{"compound": "La4Ti5Si4O22", "space_group": "C2/m", "method": "HSE06 hybrid DFT", "calculated smallest valence-to-conduction band separation at the same k-point [eV]": 0.60}
{"compound": "MgIn2GeN4", "space_group": "I-42m", "method": "HSE06 hybrid DFT", "calculated smallest valence-to-conduction band separation at the same k-point [eV]": 1.98}
{"compound": "3R-MoS2", "space_group": "R3m", "method": "HSE06 hybrid DFT", "calculated smallest valence-to-conduction band separation at the same k-point [eV]": 2.14, "calculated Eg^SOC [eV]": 1.39}
{"compound": "CdBeS2", "space_group": "I-42d", "method": "HSE06 hybrid DFT", "calculated smallest valence-to-conduction band separation at the same k-point [eV]": 3.53, "calculated Eg^SOC [eV]": 3.51}
{"compound": "NaLiAs2S4", "space_group": "P1", "method": "HSE06 hybrid DFT", "calculated smallest valence-to-conduction band separation at the same k-point [eV]": 2.01, "calculated Eg^SOC [eV]": 1.97}
{"compound": "Ba3Ga4O9", "space_group": "P-1", "method": "HSE06 hybrid DFT", "calculated smallest valence-to-conduction band separation at the same k-point [eV]": 4.76}
{"compound": "CdInAsS", "space_group": "Pca2_1", "method": "r2SCANh", "calculated smallest valence-to-conduction band separation at the same k-point [eV]": 1.32, "calculated Eg^SOC [eV]": 1.25, "density ρ [g/cm^3]": 5.19, "energy above the lowest-energy combination of other phases [meV per atom]": 24}
{"compound": "BeZnSn2As4", "space_group": "I-4", "method": "HSE06 hybrid DFT", "calculated smallest valence-to-conduction band separation at the same k-point [eV]": 1.16, "density ρ [g/cm^3]": 5.35, "energy above the lowest-energy combination of other phases [meV per atom]": 7}
{"compound": "YCu2ScTe4", "space_group": "P2/m", "method": "PBE0", "calculated smallest valence-to-conduction band separation at the same k-point [eV]": 1.93, "calculated Eg^SOC [eV]": 1.29, "density ρ [g/cm^3]": 5.80, "energy above the lowest-energy combination of other phases [meV per atom]": 23}
{"compound": "Zn3BeS4", "space_group": "I-42m", "method": "r2SCANh", "calculated smallest valence-to-conduction band separation at the same k-point [eV]": 4.04, "density ρ [g/cm^3]": 3.81, "energy above the lowest-energy combination of other phases [meV per atom]": 13}
{"compound": "Li2TeO4", "space_group": "P4122", "method": "HSE06 hybrid DFT", "calculated smallest valence-to-conduction band separation at the same k-point [eV]": 4.43}
{"compound": "CaInON", "space_group": "Pca2_1", "method": "HSE06 hybrid DFT", "calculated smallest valence-to-conduction band separation at the same k-point [eV]": 2.06, "calculated Eg^SOC [eV]": 2.02, "density ρ [g/cm^3]": 4.63, "energy above the lowest-energy combination of other phases [meV per atom]": 195}
{"compound": "Ca3Ni2Ge3O12", "space_group": "C2/c", "method": "r2SCAN+U", "calculated smallest valence-to-conduction band separation at the same k-point [eV]": 0.53, "calculated Eg^SOC [eV]": 0.53}
{"compound": "luzonite-type InGa3P4", "method": "r2SCANh", "calculated smallest valence-to-conduction band separation at the same k-point [eV]": 2.14, "calculated Eg^SOC [eV]": 2.10, "density ρ [g/cm^3]": 4.34, "energy above the lowest-energy combination of other phases [meV per atom]": 26}
{"compound": "AgCd2GaO4", "space_group": "I-42m", "method": "HSE06 hybrid DFT", "calculated smallest valence-to-conduction band separation at the same k-point [eV]": 1.24}
{"compound": "CClF3 (chlorotrifluoromethane)", "space_group": "Cmc2_1", "method": "HSE06 hybrid DFT", "calculated smallest valence-to-conduction band separation at the same k-point [eV]": 8.31}
{"compound": "GeSi7", "space_group": "P-43m", "method": "HSE06 hybrid DFT", "calculated smallest valence-to-conduction band separation at the same k-point [eV]": 0.96}
{"compound": "Ba2YInSe5", "space_group": "Cmc2_1", "method": "HSE06 hybrid DFT", "calculated smallest valence-to-conduction band separation at the same k-point [eV]": 2.07, "expt.": "band gap 2.31 eV (powder, diffuse reflectance)"}
{"compound": "PtTeBr2", "space_group": "P-1", "method": "HSE06 hybrid DFT", "calculated smallest valence-to-conduction band separation at the same k-point [eV]": 1.52}
{"compound": "AgCuHgGeTe4", "space_group": "I-4", "method": "r2SCANh", "calculated smallest valence-to-conduction band separation at the same k-point [eV]": 0.27, "density ρ [g/cm^3]": 6.56}
{"compound": "Ca2ZnP2", "space_group": "Cmc2_1", "method": "r2SCAN+rVV10", "calculated smallest valence-to-conduction band separation at the same k-point [eV]": 1.56}
{"compound": "chalcopyrite CdSiAs2", "space_group": "I-42d", "method": "HSE06 hybrid DFT", "calculated smallest valence-to-conduction band separation at the same k-point [eV]": 1.44, "expt.": "band gap 1.6 eV"}
{"compound": "Hg2Cd2ZnSe5", "space_group": "I-4m2", "method": "HSE06 hybrid DFT", "calculated smallest valence-to-conduction band separation at the same k-point [eV]": 0.78}
{"compound": "YMoN3", "space_group": "Pna2_1", "method": "HSE06 hybrid DFT", "calculated smallest valence-to-conduction band separation at the same k-point [eV]": 2.20}